DFT results

Within r2SCAN+U, Ba2TiO4 (barium orthotitanate) in P2_1/c is found to have an atomic volume of 18 Å^3/atom. When it is measured, the volume is 17.65 Å³/atom (diffraction).